[r2SCAN+rVV10] tetragonal CoThSi3 (100) (I4mm), 8.3 Å film: γ_surf = 1.61 J m⁻²
[MACE-MPA-0 (machine-learned potential)] SnGeSi4O12 (C2): incompressibility = 34 GPa
[DFT (PBEsol)] orthorhombic SnInPt (Pmmn): incompressibility = 107 GPa
[DFT (PBEsol)] rutile-type ruthenia: enthalpy of formation = -1.16 eV per atom [experimental value: formation enthalpy = -305.1 kJ/mol (298 K, Kubaschewski thermochemical tables)]
[DFT (PBE)] GeSc2SeTe3 (Imm2), (010) surface, 5.9 Å film: γ_surf = 0.18 J m⁻²
[DFT (PBEsol)] Mg2CdO3 (I4/mmm), (110) surface, 6.7 Å film: electron affinity = 3.21 eV
[revPBE] MoWO4 (P-6m2): calculated band gap = 0.44 eV
[r2SCAN meta-GGA] hexagonal La3Si3Sb (P-6m2), Sn atom occupying a Sb lattice site (SnSb), 1 in 4: DOS within ~0.4 eV of EF = 0.426 states/eV per atom
[r2SCAN meta-GGA] LaBC (I4mm), (100) surface, 8.0 Å film: VBM depth below vacuum = 1.92 eV
[DFT (PBEsol)] orthorhombic B3P2N (Cmc21), O atom occupying a N lattice site (ON), 1 in 8: lattice parameter along the a axis = 8.967 Å, b-axis lattice constant = 5.137 Å, lattice parameter c = 4.968 Å, average distance from the dopant site to its 4 nearest neighbors = 1.770 Å, relative change in volume per atom = 1.040 %
[r2SCAN meta-GGA] cubic Ga3Ti (Pm-3m), neutral antisite Ga on the Ti sublattice (GaTi), 32-atom cell: DOS within ~0.4 eV of EF = 0.454 states/eV per atom
[LAK] high-temperature barium metagermanate (001), 12.8 Å film: calculated band gap = 4.08 eV